First-principles data

Mg1 O3 Ti1 in C2/m by PBEsol => bulk modulus 119 GPa [measured: Mg1 O3 Ti1 (R-3): bulk modulus 161 GPa (single crystal, high-pressure single-crystal X-ray diffraction)]
Na8SeS3 in Pm-3m by PBEsol => static dielectric constant 6.9
SrCaCdAsSb in Cmc21, +1% uniaxial strain along [100] by PBEsol => lowest optical phonon at the zone centre (negative if imaginary) 48.38 cm⁻¹
Sn2Si2Ge in R3m, -2.4% uniaxial strain along [0001], other dimensions held by PBEsol+SOC => density of states within about 0.2 eV of the Fermi level 0.053 states/eV per atom
ordered MgSn0.5Ge0.5As2 in I-4 by SCAN+rVV10 => hole mass (harmonic mean over directions) 0.187 m_e
Ca2 Co4 Ge1 Sb1 Si2 in Amm2 by HSE06 => calculated band gap 0.00 eV
ordered Mg0.8Zn0.2S0.4Te0.2Se0.4 in Cm by MACE-MPA-0 (machine-learned potential) => transverse speed of sound in a polycrystal 2.347 km/s, elastic Debye temperature 263.9 K
In2Ga2PSb3 in Cm, at 4.5 GPa by LDA => calculated band gap 0.37 eV
As1 Co2 S2 Sb1 in P21, ε_[001] = +3%, uniaxial by r2SCAN => energy relative to the unstrained cell 11.77 meV/atom, uniaxial stress, positive in tension 7.856 GPa
chalcopyrite CdSnAs2 in I-42d, ε_[110] = +3%, uniaxial by HISS => calculated smallest direct gap 0.523 eV [measured: unstrained CdSnAs2 (chalcopyrite, I-42d): band gap 0.26 eV (298 K)]
Cd1 F4 Sr1 in I41/a by PBEsol (remark: without LO-TO splitting) => highest zone-center phonon 371 cm-1
LaSc2Si3 in P4/mmm by HSE06 => density of states within about 0.2 eV of the Fermi level 0.566 states/eV per atom
B1 Cr2 In1 in P63/mmc by r2SCAN => lowest optical phonon at the zone centre (negative if imaginary) 64.88 cm⁻¹
Ga1 Nb1 Ni4 in C2/m, -2% (010) biaxial strain by LDA => density of states within about 0.2 eV of the Fermi level 0.594 states/eV per atom
Ge1 Mn2 in P63/mmc, -1% (0001) biaxial strain by HSE06 => density of states within about 0.2 eV of the Fermi level 0.609 states/eV per atom, spin polarisation near the Fermi level -55.13 %, largest spin moment on one atom 4.238 μB
As1 F6 K1 in R-3 by PBEsol => lowest optical phonon at the zone centre (negative if imaginary) 21.00 cm⁻¹, mean electronic relative permittivity 1.994, long-wavelength refractive index (mean over directions) 1.412, birefringence (extraordinary less ordinary index) 0.015
C3 Ge1 Hf4 in Pm-3m by MS2 => calculated band gap 0.00 eV
ordered Mg0.25Zn0.75O in P-4m2 by QSGW => calculated smallest direct gap 4.547 eV [measured: Mg0.25Zn0.75O (alloy, P63mc): band gap 3.83 eV (film, optical absorption)]
Li2 Se4 Sn1 Th1 in P2/m, -3% (001) biaxial strain, out-of-plane dimension fixed by PBEsol => energy relative to the unstrained cell 13.34 meV/atom, mean in-plane stress, positive in tension -3.177 GPa
Fe3MnB2 in Fmm2 by r2SCAN => magnetic moment 1.61 μB/atom
Co1 P1 in I41md by HSE06 => calculated band gap 0.00 eV
P2 Ru2 Y1 in I4/mmm, applied [100]–[001] shear of +1.12% by PBEsol+DMFT => largest lasting moment of a d shell in the paramagnet 0.062 μB, largest instantaneous moment of a d shell 1.441 μB, mass enhancement of the quasiparticles 1.072
CsYW2O8 in P-3m1 by HSE06 => electron effective mass 1.11 m_e
Hf1 O3 Sn1 in R3m by r2SCAN => bulk modulus 136 GPa